{"formula": "A-type Y2O3", "sg": "P-3m1", "case": "(11-20)-oriented surface, 3.7 Å thick layer", "xc": "WC", "remark": "doubtful: it includes the strain energy of another functional's geometry", "surface energy [J/m²]": 1.26, "experiment": "Y2O3 (cubic, Ia-3): mean surface energy = 1.66 J/m² (surface enthalpy)"}
{"formula": "orthorhombic HfMoSi", "sg": "Pnma", "case": "(1 0 0)-oriented surface, 10.4 Å thick layer", "xc": "PET-OMAD-S (machine-learned potential)", "surface energy [J/m²]": 3.00}
{"formula": "vacancy-ordered double perovskite Cs2TeBr6", "sg": "Fm-3m", "xc": "r2SCAN meta-GGA", "hole mass (harmonic mean over directions) [m_e]": 1.509}
{"formula": "Ga2O3", "sg": "R-3", "case": "(11-20) surface, 10.2 Å film", "xc": "r²SCAN+D4", "remark": "doubtful: the cell isn't fully relaxed", "ionization potential [eV]": 7.99}
{"formula": "Bi3SbSe2Te4", "case": "2D sheet", "xc": "GGA-PBEsol", "lattice constant a [Å]": 4.233, "lattice constant b [Å]": 7.347, "mean distance to the nearest neighbour [Å]": 2.974, "height between the outermost atoms [Å]": 7.417, "mean distance from Se to its 3 nearest neighbours [Å]": 2.949}
{"formula": "monoclinic SnGeO4", "sg": "P21/c", "case": "(0 1 0)-oriented surface, 5.0 Å thick layer", "xc": "rigid-ion Morse (force field)", "surface energy [J/m²]": 1.99}
{"formula": "4H-ZnSe", "sg": "P63mc", "xc": "Stillinger-Weber (force field)", "volume [Å³ per atom]": 22.8, "experiment": "ZnSe (F-43m): volume = 22.76 Å³/atom (diffraction)"}
{"formula": "NiSi", "sg": "Pmmn", "case": "neutral Si vacancy, 32-atom cell, Ni-rich", "xc": "GGA-PBEsol", "defect formation energy [eV]": 0.39}
{"formula": "monoclinic SnGeSe4", "sg": "C2/m", "case": "2D sheet, 1L", "xc": "PBE+D3(BJ)", "energy of formation [eV per atom]": -0.15}
{"formula": "rhombohedral CaMg3Te8", "sg": "R-3", "xc": "GGA-PBE", "remark": "doubtful: it includes the strain energy of another functional's geometry", "energy of mixing from MgTe2 and CaTe2 in the Pa-3 structure [meV/atom]": 7.225}
{"formula": "zinc-blende CdS", "sg": "F-43m", "case": "(110) surface, 8.4 Å film", "xc": "HSE06@PBE", "calculated band gap [eV]": 2.49, "experiment": "bulk CdS (sphalerite, F-43m): band gap = 2.4 eV"}
{"formula": "monoclinic MgCdCl4", "sg": "C2/m", "case": "2D sheet, 3L", "xc": "PBE+D3(BJ)", "mean distance to the nearest neighbour [Å]": 2.540, "height between the outermost atoms [Å]": 14.62, "mean spacing of the layers [Å]": 5.872}
{"formula": "zinc-blende SiGe", "case": "(1 1 0)-oriented surface, H-terminated 9.8 Å slab", "xc": "r2SCAN meta-GGA", "ionization potential [eV]": 4.65}
{"formula": "CrMo", "sg": "Pm-3m", "xc": "DFT-LDA", "remark": "doubtful: it includes the strain energy of another functional's geometry", "energy of mixing from Cr and Mo in the Im-3m structure [meV/atom]": 59.42}
{"formula": "orthorhombic Nb2AsP", "sg": "Imm2", "case": "neutral P antisite on the As site, +2% biaxial strain in the (001) plane ({001} in the parent tetragonal cell), 36-atom supercell", "xc": "GGA-PBE", "mean outward shift of the defect site's first shell of neighbours [Å]": -0.047, "largest shift of a host atom [Å]": 0.049}
{"formula": "monoclinic Fe3Ni4", "sg": "C2/m", "xc": "EAM (force field)", "remark": "without LO-TO splitting", "top optical phonon [cm⁻¹]": 416}
{"formula": "monoclinic In4TeSeS2", "sg": "Cm", "case": "2D sheet, 2L", "xc": "vdW-DF-cx", "calculated smallest direct gap [eV]": 1.158}
{"formula": "monoclinic TaPt3S2Se6", "sg": "Pm", "case": "neutral Pt vacancy (next to 2 S, 4 Se and 2 Ta), 36-site supercell", "xc": "PBE+D3(BJ)", "mean outward shift of the defect site's first shell of neighbours [Å]": -0.060, "largest shift of a host atom [Å]": 0.543}
{"formula": "rhombohedral BiSbBr6", "sg": "R3", "case": "2D sheet, 2L", "xc": "PBE0@PBE", "ionization potential [eV]": 7.60}
{"formula": "orthorhombic YSc2N3", "sg": "Immm", "case": "(0 0 1)-oriented surface, 14.7 Å thick layer", "xc": "r2SCAN meta-GGA", "work function [eV]": 3.60}
{"formula": "hexagonal AcN", "sg": "P63mc", "case": "O at the N position, on 1 of 24 sublattice sites", "xc": "r2SCAN meta-GGA", "remark": "doubtful", "density of states within about 0.4 eV of the Fermi level [states/eV per atom]": 0.052}
{"formula": "Ru2Pt", "sg": "Immm", "case": "(001) surface, 8.3 Å film", "xc": "DFT-LDA", "density of states within about 0.2 eV of the Fermi level [states/eV per atom]": 1.727}
{"formula": "CaC2-type LuC2", "sg": "I4/mmm", "xc": "r2SCAN meta-GGA", "density of states within about 0.2 eV of the Fermi level [states/eV per atom]": 0.223, "mean Fermi velocity [10⁵ m/s]": 10.44}
{"formula": "orthorhombic Y2HfO5", "sg": "Cmcm", "case": "(0 0 1)-oriented surface, 5.4 Å thick layer", "xc": "HSE06@PBE", "ionization potential [eV]": 5.26}
{"formula": "rhombohedral CdSnPBi", "sg": "R3m", "xc": "r2SCAN meta-GGA", "density of states within about 0.4 eV of the Fermi level [states/eV per atom]": 0.056}
{"formula": "WC-type MoP", "case": "(11-20)-oriented surface, 8.0 Å thick layer", "xc": "GGA-PBE", "work function [eV]": 4.66}
{"formula": "9R-ZnS", "case": "(11-20)-oriented surface, 5.8 Å thick layer", "xc": "PET-OMat-S (machine-learned potential)", "surface energy [J/m²]": 0.41}
{"formula": "monoclinic ThSe3", "sg": "P21/m", "xc": "DFT-LDA", "volume [Å³ per atom]": 27.5}
{"formula": "YNi2P2", "sg": "I4/mmm", "xc": "GGA-PBEsol", "density of states within about 0.2 eV of the Fermi level [states/eV per atom]": 0.298}
{"formula": "BiRuO3", "sg": "R3c", "case": "Hf substituting for Bi, 1 in 6", "xc": "RPBE", "remark": "doubtful", "density of states within about 0.4 eV of the Fermi level [states/eV per atom]": 0.559}
{"formula": "K6Au2Si3Ge5", "sg": "Pm", "xc": "PET-MAD-S 1.6 (machine-learned potential)", "energy of formation [eV per atom]": -0.26}
{"formula": "tetragonal WGeSi", "sg": "I4mm", "case": "(1 0 0)-oriented surface, 9.9 Å thick layer", "xc": "WC", "work function [eV]": 4.72}